Within PBEsol, Pd7Se2 (space group P2_1/c, no. 14) (-3.6% biaxial strain in the (010) plane) is found to have a calculated band gap of 0.0 eV. Within r²SCAN, cubic thoria (-2% biaxial strain in the (001) plane) (remark: without LO-TO splitting) is found to have a top optical phonon of 483 cm⁻¹. When ThO2 (Fm-3m) is measured, the highest zone-centre phonon is 466 cm⁻¹ (by Raman spectroscopy, on a single crystal).